La$_{3}$CuN in P4/mmm, #123 by HSE06 (remark: doubtful) -> D(E) averaged from about 0.2 eV below to about 0.2 eV above E$_{F}$ 0.679 states/eV per atom
HfZr$_{2}$MoN$_{4}$ in Pmmm, #47 by HSE06 -> calculated E$_{g}$ 0.00 eV
Cs$_{2}$AgCl$_{7}$ in I4/mmm, #139, uniaxial strain ε = +2.4% along [001] by AM05 -> calculated E$_{g}$^dir 0.970 eV
Zr4IrCu in Cmmm by MACE-MPA-0 (machine-learned potential) -> frequency of the lowest Γ-point optical mode (negative values denote imaginary frequencies) 54.21 1/cm
MgAs3P in Pc by PET-MAD-S 1.6+D3(BJ) (machine-learned potential) -> heat of formation -0.31 eV/atom
CdTiO$_{3}$ in Cmc2$_{1}$, #36, constrained to the ZnTiO$_{3}$ lattice by r²SCAN (remark: without LO-TO splitting) -> highest Γ-point phonon frequency 762 1/cm [measured: unstrained CdTiO3 (R-3): highest zone-centre phonon = 694 cm⁻¹ (powder, Raman spectroscopy)]
SnSi$_{4}$Ge$_{5}$ in R3m, #160 by AM05 -> D(E) averaged from about 0.2 eV below to about 0.2 eV above E$_{F}$ 0.066 states/eV per atom
InAu2Sb in Pm, +1.5% uniaxial strain along [010], other dimensions held by HSEsol+SOC (remark: doubtful: it relaxed to a cell whose proportions differ from the given one's by over 8%) -> D(E) averaged from about 0.2 eV below to about 0.2 eV above E$_{F}$ 0.339 states/eV per atom, mean Fermi speed 9.930 10⁵ m/s, energy difference ΔE with respect to the unstrained lattice 1.725 meV atom⁻¹, uniaxial stress (tension positive) 1.655 GPa
CuSnAsSe in R3m, #160 by SevenNet-l3i5 (machine-learned potential) -> bulk modulus B 52 GPa
LaY$_{3}$Sc$_{4}$Sb$_{4}$ in I4mm, #107 by LDA (remark: doubtful: it includes the strain energy of another functional's geometry) -> heat of formation -0.94 eV/atom
Cs$_{2}$BaCl$_{4}$ in I4/mmm, #139 by PBEsol (remark: doubtful) -> directionally averaged hole effective mass (harmonic mean) 2.784 m₀
WV$_{2}$S$_{5}$Te in Cm, #8 by HSE06+D3(BJ) -> D(E) averaged from about 0.2 eV below to about 0.2 eV above E$_{F}$ 0.132 states/eV per atom, spin polarization near the Fermi level -55.78 %, maximum site-projected spin moment 1.091 Bohr magnetons
Ca4BiSe2I in I4/mmm, on the lattice of Ca4BiTe2I by TPSSh -> calculated E$_{g}$^dir 1.946 eV
Na$_{2}$LiPSe$_{4}$ in I$\bar{4}$, #82 by LDA (remark: without LO-TO splitting) -> highest Γ-point phonon frequency 414 1/cm
Zn4Mg2TeSSe4 in C2/m by r²SCAN -> density ρ 5.477 g/cc, average nearest-neighbor distance ⟨d$_{NN}$⟩ 2.582 Å, length of lattice vector a 6.668 Å, unit-cell parameter b 11.45 Å, lattice constant c 6.641 Å, conventional-cell β 110.1 deg
Ti$_{2}$Zn in P6$_{3}$/mmc, #194 by HSE06 -> Poisson's ratio (Hill) 0.325, aggregate compressional wave velocity V$_{P}$ 5.766 km s⁻¹, transverse wave speed c$_{T}$ in a polycrystalline solid 2.934 km s⁻¹, elastic Debye temperature θ$_{D}$ 388.0 K
CdHg$_{3}$Se$_{2}$Te$_{2}$ in Cmm2, #35 by PBEsol (remark: doubtful) -> κ$_{l}$,avg (300 K) 0.594 W m-1 K-1, κ$_{l}$,avg (300 K, no isotope scattering) 0.595 W m-1 K-1
SrIn$_{5}$ in P6/mmm, #191, under +1.12% shear between [11$\bar{2}$0] and [0001] by PET-MAD-S 1.6 (machine-learned potential) -> energy difference ΔE with respect to the unstrained lattice 0.231 meV atom⁻¹, shear stress component 0.214 GPa
Al$_{4}$N$_{3}$P in Pm, #6 by PET-OMAD-S (machine-learned potential) -> heat of formation -1.04 eV/atom
SrN$_{3}$Cl in P2$_{1}$/m, #11 by r²SCAN -> frequency of the lowest Γ-point optical mode (negative values denote imaginary frequencies) 81.61 1/cm, mean clamped-ion dielectric constant 3.058, directionally averaged long-wavelength refractive index 1.749
Y$_{2}$Ge$_{2}$O$_{7}$ in C2/m, #12 by r2SCAN+D3(BJ) -> heat of formation -2.87 eV/atom
LiVN$_{2}$ in I$\bar{4}$2d, #122 by PBEsol -> heat of formation -0.89 eV/atom
IrIn$_{6}$ in P4/mmm, #123, +3% (110) biaxial strain, out-of-plane dimension fixed by PBEsol (remark: doubtful: two programs disagree under PBEsol) -> energy difference ΔE with respect to the unstrained lattice 15.08 meV atom⁻¹
Cd3SnS2Te2 in P3m1, at 6 GPa by HSE06 (remark: without LO-TO splitting) -> highest Γ-point phonon frequency 296 1/cm